Calculated properties

ScGaN2 (space group R-3m), +1.5% uniaxial strain along [0001] by MACE-MPA-0 (machine-learned potential) -> atomic volume 10.7 A^3/atom
ordered CrP0.5As0.5 (space group P-6m2, No. 187) by DFT-PBE -> atomic volume 14.9 A^3/atom
ordered WSe0.25S1.75 (space group R3m, No. 160), (0001)-plane biaxial strain: -1% by PBE+D3(BJ) (remark: without LO-TO splitting) -> top zone-centre optical mode 431 cm^-1
BaRu2P2 (space group I4/mmm) by DFT-PBE -> DOS near EF (about ±0.2 eV) 0.340 states/eV per atom, free-carrier plasma energy averaged over all directions 3.203 eV, bare in-plane plasma frequency ωp,ab 3.477 eV, c-axis Drude plasma frequency 2.568 eV, product of resistivity and electron mean free path, averaged over directions 24.15 10⁻¹⁶ Ω m², basal-plane resistivity scaling figure of merit (ρ0λ) 21.38 10⁻¹⁶ Ω m²
hexagonal ZnTe (space group P63mc, No. 186) by rSCAN -> atomic volume 28.6 A^3/atom; vs measured: volume = 27.59 Å³/atom (diffraction)
InAl2N3 (space group P3m1, No. 156) by DFT-PBEsol (remark: doubtful) -> average ε∞ 5.749
PbSi4C5 (space group I-4, No. 82) by PET-MAD-S 1.6 (machine-learned potential) -> atomic volume 11.7 A^3/atom
ordered Sn0.25Si0.75C (space group Amm2, No. 38), uniaxial strain ε = +0.8% along [100] by DFT (LDA) -> orientationally averaged effective hole mass (harmonic average) 0.464 m_0
ordered In0.6Ga0.4P0.6As0.4 (space group Imm2, No. 44) by DFT-PBEsol -> atomic volume 24.2 A^3/atom
ordered W0.75Mo0.25O3 (space group P4, No. 75), (001)-plane biaxial strain: -0.75% by DFT-PBE -> frequency of the lowest Γ-point optical mode (negative values denote imaginary frequencies) -204.0 cm^-1
Rb2SeCl3I3 (space group R3m, No. 160) by DFT-PBEsol -> unit-cell parameter a 7.743 Å, unit-cell edge length c 18.23 Å, density ρ 3.879 g/cm³, mean nearest-neighbour (NN) spacing 2.808 Å, shortest Cl–X distance (X in the first shell) 2.446 Å, distance from Cl to its farthest first-shell neighbor 2.446 Å
ScAg2Mg (space group Fm-3m, No. 225) by WC -> DOS near EF (about ±0.2 eV) 0.663 states/eV per atom, mean magnitude of the group velocity on the Fermi surface 5.307 10⁵ m/s
ordered Na0.5Li0.5Ti2O4 (space group F-43m, No. 216) by DFT-PBE -> net magnetic moment μ 0.02 μ_B/atom
GaYAs2 (space group P3m1) by MACE-MPA-0 (machine-learned potential) -> frequency of the lowest Γ-point optical mode (negative values denote imaginary frequencies) 34.22 cm^-1
InAl2N2As (space group P3m1, No. 156) by revPBE+D3(BJ) -> heat of formation -0.72 eV atom⁻¹
Al2SeS, sheet by PBEsol+D3(BJ)-ATM+SOC (remark: without LO-TO splitting) -> top zone-centre optical mode 483 cm^-1
GeBiTe2 (space group R-3m, No. 166), P2/m-ordered, unlike-pair fraction 50% by PET-OMAD-S (machine-learned potential) -> energy per atom referenced to the R-3m atomic arrangement 0.062 meV atom⁻¹
ordered In0.5Ga1.5O3 (space group R3, No. 146), uniaxial strain ε = -1.2% along [0001] by PET-OMAD-S (machine-learned potential) -> frequency of the lowest Γ-point optical mode (negative values denote imaginary frequencies) 139.9 cm^-1
ordered CsCdCl1.5Br1.5 (space group P-6m2, No. 187) by DFT-PBE -> conduction-band effective mass 0.39 m_0
CuVOTe (space group P4/nmm, No. 129) by DFT-PBEsol -> DOS near EF (about ±0.2 eV) 0.516 states/eV per atom, spin polarization near EF 73.36 %, largest on-site spin moment 2.009 μB
CoNi4Si10 (space group I4/m), +2% biaxial strain in the (001) plane by DFT (LDA) -> DOS near EF (about ±0.4 eV) 0.240 states/eV per atom
ilmenite TiFeO3, [1-100], [0001] shear strain component = +2.25% by DFT-PBEsol -> net magnetic moment μ 0.80 μ_B/atom
NaBiCl4, ultrathin sheet by RPBE+D3 -> orientationally averaged effective hole mass (harmonic average) 2.412 m_0
PtPdSi (space group F-43m) by DFT-PBE -> frequency of the lowest Γ-point optical mode (negative values denote imaginary frequencies) 167.2 cm^-1
NaGaSTe (space group R3m, No. 160) by DFT-PBEsol (remark: doubtful) -> orientationally averaged effective hole mass (harmonic average) 0.475 m_0
MnAl2Te4 (space group Fmm2, No. 42) by DFT-PBEsol (remark: doubtful) -> orientationally averaged effective hole mass (harmonic average) 0.340 m_0
W2S3Se (space group Cm), at 2 GPa by PET-OMat-S+D3(BJ) (machine-learned potential) -> atomic volume 17.6 A^3/atom
GaAlO3 (space group R-3c, No. 167), lattice fixed to that of InAlO3 by DFT-PBE -> orientationally averaged effective hole mass (harmonic average) 0.632 m_0
ordered Zr0.5Ti0.5O2 (space group P-4m2, No. 115), at 4 gigapascals by DFT-PBEsol -> calculated energy gap 2.36 eV; vs measured: Zr0.5Ti0.5O2 (alloy, Pbcn) at ambient pressure: band gap = 3.65 eV (diffuse reflectance at room temperature)
Tl2SrPbI6 (space group C2/m) by DFT (r2SCAN) -> atomic volume 43.1 A^3/atom
GeSe, ultrathin sheet, biaxial in-plane strain ε = -1% by DFT-PBEsol (remark: without LO-TO splitting) -> top zone-centre optical mode 235 cm^-1
BaFe2GeO6 (space group Cc) by DFT (r2SCAN) -> largest on-site spin moment 4.060 μB